r²SCAN+rVV10 gives Rb2Cu2SnTe4 [Ibam] a cell volume per atom of 32.2 Å3/atom. r2SCAN meta-GGA gives pyrochlore bismuth zirconate a cell volume per atom of 14.0 Å3/atom. r²SCAN+rVV10 predicts that SiPN3 [P21] has a cell volume per atom of 11.1 Å3/atom. r²SCAN+rVV10 predicts that CaCdSe2 [P-4m2] has a cell volume per atom of 31.5 Å3/atom. DFT (PBEsol) gives Ti5N2 [C2/c] a cell volume per atom of 12.8 Å3/atom. PBE0 gives Zn7MnHf8F48 [R-3] a cell volume per atom of 16.4 Å3/atom. r2SCAN meta-GGA predicts that TaRh [P4/mmm] has a cell volume per atom of 15.6 Å3/atom. DFT (PBEsol) gives Ti6GaSn [P-6m2] a cell volume per atom of 16.6 Å3/atom. r2SCAN meta-GGA predicts that HfTi2O6 [C2/m] has a cell volume per atom of 11.4 Å3/atom. r²SCAN+rVV10 predicts that Cs2Pb2Se3 [C2/c] has a cell volume per atom of 36.4 Å3/atom. r²SCANh gives crednerite (CuMnO2) a cell volume per atom of 11.4 Å3/atom. Experimentally, it has a volume of 11.38 Å³/atom (diffraction). r2SCAN meta-GGA predicts that Li3Cu4Si2 [P-3m1] has a cell volume per atom of 11.8 Å3/atom. r2SCAN meta-GGA predicts that Ca2Rh3Al [R-3m] has a cell volume per atom of 17.7 Å3/atom. r²SCAN+D4 gives Ta5Se2 [I4/mmm] a cell volume per atom of 19.0 Å3/atom. r²SCAN+rVV10 predicts that HfSeS [P3m1] has a cell volume per atom of 23.8 Å3/atom. r2SCAN meta-GGA predicts that Cu7Ag [Pmmm] has a cell volume per atom of 12.2 Å3/atom. r2SCAN meta-GGA gives NiPt15Si8 [I-4m2] a cell volume per atom of 15.3 Å3/atom. r²SCAN+rVV10 gives Ce2InO2 [I4/mmm] a cell volume per atom of 21.5 Å3/atom. r²SCAN+rVV10 gives ordered Hf0.5Zr1.5N [Amm2] a cell volume per atom of 15.8 Å3/atom. r²SCAN+U gives La16YNi7Ir8O48 [P-1] a cell volume per atom of 12.6 Å3/atom. HSEsol predicts that Ag16Ga8Al8TeSe31 [P1] has a cell volume per atom of 24.2 Å3/atom. r2SCAN meta-GGA gives tungsten trioxide [R3c] a cell volume per atom of 13.5 Å3/atom. Experiment gives WO3 (P21/c) a volume of 13.22 Å³/atom (diffraction). r²SCAN+U gives NiTa2O6 [P-1] a cell volume per atom of 12.4 Å3/atom. As measured, NiTa2O6 (P42/mnm) has a volume of 11.33 Å³/atom (diffraction). r2SCAN meta-GGA predicts that RuIn2 [Fm-3m] has a cell volume per atom of 21.1 Å3/atom. r²SCAN+rVV10 gives Tm2AlTe [Cmcm] a cell volume per atom of 25.7 Å3/atom. r²SCAN+rVV10 predicts that AlGeSe3 [P-31m] has a cell volume per atom of 23.5 Å3/atom. r2SCAN meta-GGA gives Nb2Fe3Ir [P63/mmc] (no spin) a cell volume per atom of 13.3 Å3/atom. r2SCAN meta-GGA gives CuZn3 [P63/mmc] a cell volume per atom of 13.1 Å3/atom. r²SCAN+rVV10 predicts that SrYBiSe4 [P2/m] has a cell volume per atom of 30.3 Å3/atom. r2SCAN meta-GGA gives calcium gallogermanate [C2] a cell volume per atom of 12.3 Å3/atom. r²SCAN+rVV10 gives K2Y4Cu4Se9 [C2/m] a cell volume per atom of 23.5 Å3/atom. r2SCAN meta-GGA gives Nb2VC2 [C2/m] a cell volume per atom of 12.2 Å3/atom.